C14H12N2O4 (P-1) by rVV10 => volume 9 Å³/atom; vs lab value: volume = 9.71 Å³/atom (173 K, diffraction)
Zr<sub>3</sub>HfCN<sub>2</sub> (Imm2) by mBEEF => density of states within about 0.2 eV of the Fermi level 0.585 states/eV per atom
Ni<sub>3</sub>CuBa<sub>2</sub>P<sub>8</sub> (P-4m2), -1.2% strain applied along the [110] axis by r2SCAN meta-GGA => volume 18 Å³/atom
MgSn<sub>2</sub>O<sub>3</sub> (Pmn2<sub>1</sub>), under biaxial strain of -1% in the (001) plane by LAK => onset of strong absorption (10 per μm) 2.039 eV, reflectance at 589 nm 25.77 %, refractive index at 589 nm 2.927, extinction coefficient at 589 nm 0.593, refractive index at 193 nm 1.665, extinction coefficient at 193 nm 0.918